Computed values

- Zn3P2S8 (P-4n2): vdW-DF2 calculated bandgap 2.03 eV; vs lab value: band gap = 3.12 eV (optical)
- Heusler Co$_{2}$TiGa: PBE enthalpy of formation -0.52 eV atom⁻¹; vs lab value: formation enthalpy = -216.8 kJ/mol (powder, 298 K, high-temperature direct synthesis calorimetry)